Simulation summary

Formula & Space group & System & experiment & Functional & Mean atomic volume [Å³ per atom] \\
\hline
B2 rhodium aluminide & Pm$\bar{3}$m & at 5 GPa & - & PET-MAD-S 1.6 (machine-learned potential) & 12.9 \\
hcp yttrium & - & - & volume = 33.79 Å³/atom (diffraction) & MEAM (force field) & 33.2 \\
SnSi2O6 & C2 & at 16 GPa & - & rigid-ion Morse (force field) & 10.4 \\
TiSi$_3$O$_8$ & Fmm2 & - & - & SevenNet-l3i5 (machine-learned potential) & 19.7 \\